Calculated properties

## Mn3Pt (space group P-4m2), +1.5% biaxial strain in the (100) plane
DFT-PBEsol results
calculated E_gap: 0.00 eV
experiment: unstrained Mn3Pt (cubic L1_2, Pm-3m): band gap 0 eV (metallic, no gap)

## Ca1 I1 O6 Tl1 (space group P312)
DFT-PBEsol results
calculated E_gap: 1.61 eV

## Au3 Bi1 (space group Pmmn)
DFT-PBEsol results
calculated E_gap: 0.00 eV

## SrAuBi (space group P63/mmc), on the lattice of CaAuBi
hybrid DFT (HSE06) results
calculated E_gap: 0.00 eV

## Ca1 Ge2 O7 Ti1 (space group C2), (001) in-plane biaxial strain of +0.5%
EV93 results
calculated E_gap: 3.31 eV

## C₁₂H₁₆NiO₂Se₈ (space group P-1)
HISS results
calculated E_gap: 0.73 eV

## Al5 Ga1 P6 (space group P31m), uniaxial strain ε = +1% along [11-20]
GLLB-SC results
calculated E_gap: 2.79 eV

## BiF3 (space group P63/mmc)
DFT (LDA) results
calculated E_gap: 5.30 eV

## Cs2 Si1 Zn1 (space group Cmcm), (001) in-plane biaxial strain of -2%
DFT (LDA) results
calculated E_gap: 0.63 eV

## Ga4 In1 N2 P2 Sb1 (space group Cm), at p = 7.5 GPa
mBEEF results
calculated E_gap: 0.00 eV

## ordered SrPb₂O₂Br₀.₅Cl₁.₅ (space group P1), (001) in-plane biaxial strain of -1%
r²SCANh results
calculated E_gap: 3.31 eV

## Cu1 Ta5 (space group C2/m), with the lattice vectors of Mo₅Cu
DFT (r2SCAN) results
calculated E_gap: 0.00 eV

## Au1 Rh3 (space group Pm-3m)
WC results
calculated E_gap: 0.00 eV

## RuRh4Ni5 (space group P3m1), +2.25% biaxial strain in the (0001) plane
DFT (LDA) results
calculated E_gap: 0.00 eV

## TiTaRe3 (space group Fmm2), at 20 GPa
PBEsol+DMFT results
calculated E_gap: 0.00 eV

## O8 V3 W1 (space group Cmmm), biaxially strained by +2% in the (001) plane, cell otherwise fixed
DFT-PBEsol results
calculated E_gap: 0.00 eV

## ordered In₁.₅Ga₀.₅NAs (space group Pmm2)
DFT-PBEsol results
calculated E_gap: 0.00 eV

## C2 Mg1 N2 Se2 (space group P2₁/c), at p = 3 GPa
HSE12s results
calculated E_gap: 3.86 eV

## Fe1 O6 Ru1 Sr2 (space group C2/m)
OFR2 results
calculated E_gap: 0.00 eV

## ordered PuAs₀.₇₅P₀.₂₅ (space group Pm-3m), (001) in-plane biaxial strain of +1.5%
hybrid DFT (HSE06) results
calculated E_gap: 0.00 eV

## C₂₈H₃₂ZnO₉ (space group C2)
HSE06+D3 results
calculated E_gap: 3.77 eV

## Mn3 Ni4 Pt1 (space group I4/mmm)
vdW-DF2 results
calculated E_gap: 0.00 eV

## Co4 Fe1 Pt1 (space group P6/mmm)
DFT (r2SCAN) results
calculated E_gap: 0.00 eV

## Au1 Cu1 In1 Ni1 (space group P4₂/mmc)
optB88-vdW results
calculated E_gap: 0.00 eV

## indium orthotantalate (space group Cmcm), (001) in-plane biaxial strain of -0.8%
hybrid DFT (HSE06) results
calculated E_gap: 4.68 eV

## Hf1 Pt2 Se3 Te3 (space group P31m)
HSE06+D3(BJ) results
calculated E_gap: 0.87 eV

## Al5Sc3 (space group Cmmm), on the lattice of Mg5Sc3
hybrid DFT (HSE06) results
calculated E_gap: 0.00 eV

## As2 Mn1 Se2 (space group P-3m1)
PBEsol+DMFT results
calculated E_gap: 0.00 eV

## Ba1 Cu2 O2 (space group I4₁/amd), uniaxial strain ε = +1% along [001]
hybrid DFT (HSE06) results
calculated E_gap: 2.79 eV

## B3 Ca5 F1 O9 (space group Cm), strained +4.5% in shear between [100] and [010]
vdW-DF results
calculated E_gap: 4.57 eV

## Ag2 La1 Pb2 (space group I4/mmm)
HSE03 results
calculated E_gap: 0.00 eV

## Nb2TiO6 (space group C2/c)
PBEsol+DMFT results
calculated E_gap: 0.00 eV